Calculated properties

hexagonal close-packed zirconium was studied in DFT-PBEsol, where its mean atomic volume equals 22 Å3/atom. When it is measured, the volume is 23.28 Å³/atom (diffraction). Sr2NiTeO6 in P4/mcc was studied in SevenNet-0 (machine-learned potential) (remark: not the ground state), where its mean atomic volume equals 13 Å3/atom. As measured, Sr2NiTeO6 (C2/m) has a volume of 12.33 Å³/atom (diffraction). WVC2 in Pmm2 was studied in PET-OMat-S (machine-learned potential), where its mean atomic volume equals 10 Å3/atom. K2TeBrF6 in Fm-3m was studied in DFT (LDA), where its mean atomic volume equals 21 Å3/atom. Within SevenNet-l3i5 (machine-learned potential), CdPbH3F3 in Pmmm is found to have a mean atomic volume of 20 Å3/atom. Within CHGNet 0.3.0 (machine-learned potential), antifluorite Li2Te in Fm-3m (at 4 GPa) is found to have a mean atomic volume of 20 Å3/atom. Experimentally, Li2Te (Fm-3m) at ambient pressure has a volume of 22.93 Å³/atom (diffraction). Within DFT (LDA), CuMnSb in I-4m2 is found to have a mean atomic volume of 17 Å3/atom. hcp Tm in P63/mmc (-3% biaxial strain in the (0001) plane) was studied in DFT (LDA), where its mean atomic volume equals 27 Å3/atom. In the lab, unstrained Tm (P63/mmc) shows a volume of 30.27 Å³/atom (diffraction).